rVV10 gives Ge3S4Se2 (P-3m1, #164) a V/N of 21.5 Å3/atom.
DFT (PBE) predicts that In3ScO6 (R3, #146) ([1-100]–[11-20] shear strain: +3%) has an energy difference ΔE with respect to the unstrained lattice of 2.359 meV atom⁻¹ and a τ of 1.955 GPa.
DFT (PBEsol) gives Ag5CuSn2 (P2_1/m, #11) (under uniaxial strain of -1.2% in the [001] direction) a calculated band gap of 0.00 eV.
r2SCAN meta-GGA gives nickel tungstate (P2/c, #13) ((001) biaxial strain, ε = +0.75%) a V/N of 10.7 Å3/atom. Experiment gives unstrained NiWO4 (P2/c) a volume of 10.65 Å³/atom (diffraction).
MACE-MPA-0 (machine-learned potential) gives Sc2GaAlO6 (R3, #146) a polycrystalline shear modulus in the Voigt-Reuss-Hill approximation of 87.38 GPa, an E_VRH of 224.7 GPa, an elastic stiffness coefficient c11 of 336.1 GPa, an elastic stiffness coefficient c12 of 156.0 GPa, an elastic stiffness coefficient c13 of 97.02 GPa and an elastic stiffness coefficient c33 of 240.9 GPa.
r2SCAN meta-GGA predicts that L10 PdZn (P4/mmm, #123) (remark: doubtful) has a lowest zone-centre optic mode frequency (negative when imaginary) of 160.8 cm⁻¹.
PET-OMAD-S (machine-learned potential) gives TaSiC2 (P3m1, #156) ([11-20]–[1-100] shear strain: +1.5%) an energy difference ΔE with respect to the unstrained lattice of 1.109 meV atom⁻¹ and a τ of 1.885 GPa.
PET-OMat-S (machine-learned potential) predicts that TiTaCo6 (P4/mmm, #123) has a polycrystalline shear modulus in the Voigt-Reuss-Hill approximation of 105.9 GPa, an E_VRH of 271.9 GPa, an elastic stiffness coefficient c11 of 287.2 GPa, an elastic stiffness coefficient c12 of 171.6 GPa, an elastic stiffness coefficient c13 of 170.0 GPa and an elastic stiffness coefficient c33 of 286.4 GPa.
PET-OMat-S (machine-learned potential) gives GaSc3N4 (I4/mmm) a formation energy per atom of -1.44 eV per atom.
r2SCAN meta-GGA gives MoReSe3Te (P3m1, #156) (remark: doubtful: it includes the strain energy of another functional's geometry) a formation energy per atom of -0.32 eV per atom.
SevenNet-0 (machine-learned potential) predicts that Sn2ZrGeO8 (Pmm2, #25) has a lowest zone-centre optic mode frequency (negative when imaginary) of -160.8 cm⁻¹.
RPBE gives RuCoNi2Si8 (Cmmm) (remark: doubtful: it includes the strain energy of another functional's geometry) a formation energy per atom of -0.34 eV per atom.
GFN1-xTB (tight binding) predicts that GeSi7 (R3m, #160) ((0001) biaxial strain, ε = -2%) has an energy difference ΔE with respect to the unstrained lattice of 10.25 meV atom⁻¹ and an average of the two in-plane principal stresses (tension taken as positive) of -3.805 GPa.
HSE06 hybrid DFT predicts that an isolated sheet of molybdenum disulfide (fixed MoSe2 cell) has a conduction band minimum below the vacuum level of 4.73 eV.
DFT (PBE) predicts that an isolated sheet of AsSbSeTe2 (both in-plane lattice constants changed by +1.5%) has a lowest zone-centre optic mode frequency (negative when imaginary) of 42.49 cm⁻¹.
r2SCAN meta-GGA gives HgZnS2 (P6_3mc, #186) (+2.4% [11-20] uniaxial strain, lateral dimensions fixed) an energy difference ΔE with respect to the unstrained lattice of 3.565 meV atom⁻¹ and a stress along the uniaxial loading direction (positive for tension) of 2.075 GPa.
DFT (PBE) predicts that YScAlN3 (P3m1, #156) ((0001) biaxial strain, ε = +0.5%) has an energy difference ΔE with respect to the unstrained lattice of 0.753 meV atom⁻¹ and an average of the two in-plane principal stresses (tension taken as positive) of 2.148 GPa.
DFT (PBE) predicts that MgSnP2 (R3m) has a V/N of 25.7 Å3/atom.
DFT (PBEsol) gives LiCaSb (P4/nmm, #129) ((001) biaxial strain, ε = +1%) an out-of-plane strain ε_⊥ for the (001) orientation of -1.018 %.
DFT-LDA gives Li2Be2CTe (P4mm, #99) a density of states within about 0.2 eV of the Fermi energy of 0.166 states/eV per atom.
DFT (PBEsol) predicts that LiPbBr3 (Pm-3m, #221) has a K_0 of 22 GPa.
DFT (PBE) gives MnFeCo3Pd3 (P4mm, #99) an a of 3.857 Å, a c of 7.127 Å, a mass per unit volume of 9.502 g/cc, an average distance from each atom to its closest neighbor of 2.526 Å, a d_min(Mn–first shell) of 2.640 Å and a maximum first-shell Mn–neighbour separation r_max of 2.809 Å.
DFT (PBEsol) predicts that ZrSi4C5 (P3m1, #156) (remark: doubtful) has a hole effective mass (harmonic mean over directions) of 0.537 m0.
DFT (PBEsol) gives AuAg2Sn3 (Fmm2, #42) (under uniaxial strain of -2% in the [100] direction) an a of 5.434 Å, a cell length b of 9.667 Å, a c of 9.617 Å, a mass per unit volume of 10.11 g/cc, an average distance from each atom to its closest neighbor of 2.824 Å and a d_min(Au–first shell) of 2.860 Å.